Computed values

| formula | symmetry | observed | functional | index of refraction calculated with HSE06 | optical birefringence from the HSE06 hybrid functional |
|---|---|---|---|---|---|
| ZnAlPSe | R3m | - | HSE06, on the structure from HSEsol, of the electrons alone, at long wavelengths | 2.572 | 0.028 |
| spinel zinc gallium oxide | - | refractive index 1.91 (spectroscopic ellipsometry) | HSE06, on the structure from r²SCAN0, of the electrons alone, at long wavelengths | 1.901 | 0.000 |
| Al₂V₄O₉ | P3̄c1 | - | HSE06, on the structure from r²SCAN, of the electrons alone, at long wavelengths | 2.244 | 0.197 |